Simulation summary

intermetallic MnCu14Sn [P4/mmm]; DFT (PBEsol); cell volume per atom 12 Å³ per atom
Zn4HgS2Te3 [Cm], biaxial ε∥ = -0.75%, (001) plane; r2SCAN meta-GGA; cell volume per atom 26 Å³ per atom
BaIrPb [P4/nmm]; OFR2; cell volume per atom 29 Å³ per atom
CrFe3 [P63/mmc]; r2SCAN meta-GGA (remark: doubtful: it relaxed to a cell whose proportions differ from the given one's by over 8%); cell volume per atom 12 Å³ per atom
intermetallic TaRh2Al5 [Cm]; HSE06 hybrid DFT; cell volume per atom 15 Å³ per atom
C6H10F6N2Si [P2/c], at 4 GPa; DFT-LDA; cell volume per atom 8 Å³ per atom [experiment: C6H10F6N2Si (P2/c) at ambient pressure: volume 9.40 Å³/atom (100 K, diffraction)]
baddeleyite-type TiO2 [P21/c], +3% uniaxial strain along [010]; DFT (PBEsol); cell volume per atom 10 Å³ per atom [experiment: unstrained TiO2 (P21/c): volume 8.68 Å³/atom (diffraction)]
intermetallic PtRu [R-3m]; DFT-LDA; cell volume per atom 14 Å³ per atom
skippenite (Bi2Se2Te); HSE06+D3(BJ); cell volume per atom 29 Å³ per atom [experiment: volume 29.43 Å³/atom (diffraction)]
Sr4Hf3O10 [I4/mmm], -1% biaxial strain in the (110) plane; r2SCAN meta-GGA; cell volume per atom 14 Å³ per atom
intermetallic Ti3Mo5 [P4/mmm]; DFT (PBEsol); cell volume per atom 15 Å³ per atom
intermetallic TiZnSn [P6_3/mmc]; r2SCAN+D3(BJ)-ATM; cell volume per atom 18 Å³ per atom